Tl2Hg3Te4 [C2/c] | AMSET without the carriers' screening of phonons (r²SCAN's bands fitted to HSE06's, with spin-orbit coupling) | relative contribution of polar optical phonons to electron scattering in the pure crystal at 600 K: 94 % | n-type power factor anisotropy at 600 K (AMSET, best-axis peak over worst-axis value at the same doping): 2.5 | n-type PF_max at 600 K (AMSET, best axis): 19.9 μW/(cm K²) | electron conductivity σ<sub>n</sub> at 600 K (10¹⁹ electrons/cm³, AMSET): 35 S/cm | μ<sub>e</sub> (n = 10¹⁹ cm⁻³, 600 K, AMSET): 22 cm²/(V s)
orthorhombic NaPrPb [Pnma], (102) surface | DFT-r2SCAN | E<sub>vac</sub> − E<sub>F</sub>: 2.6 eV
cubic rubidium hexaboride [Pm-3m] | r²SCAN, for the best-conducting or the mean polarisation | photon energy at which the imaginary part of the interband dielectric function reaches 1 (highest-conductivity polarization or polarization average): 0.39 eV | ħω_p of the lowest plasmon (most conductive polarisation or polarisation average): 1.99 eV
chalcopyrite AgAlSe2 [I-42d] | a photodiode's simulation (drift-diffusion, with HSE06's gap and AMSET on r²SCAN's bands) | photodiode cut-off frequency: 10.97 GHz | efficiency-bandwidth product: 10.97 GHz | saturation current density J<sub>sat</sub>: 496.9 A/cm² | QE at 355 nm: 100 %
cubic NbRhSb [F-43m], (110) surface | DFT-r2SCAN | surface formation energy: 1.1 J/m2
Ba2Sc2O5 [Ima2], temperature: 300 | Boltzmann equation in the hybrid HSE06 | orientationally averaged κ<sub>ph</sub> at T = 300 K from the BTE with HSE06 force constants: 2.92 W/m-K | κ<sub>L</sub> along the lowest-κ direction at 300 K (HSE06, BTE): 2.51 W/m-K | κ<sub>L</sub>,max/κ<sub>L</sub>,min at 300 K (HSE06, BTE): 1.37 | mean relative phonon linewidth at 300 K (BTE, HSE06): 4.01 % | coherence fraction κ<sub>C</sub>/κ<sub>L</sub> at 300 K (HSE06, BTE): 16.52 %
tetragonal Ba<sub>5</sub>Sb<sub>3</sub>O [I4/mcm] | r²SCAN+rVV10 | formation enthalpy: -1.7 eV per atom
β-KSiH3 [Pnma] | DFT-HSE06 | mean atomic volume: 16 Å^3/atom; vs measured: volume 16.26 Å³/atom (diffraction)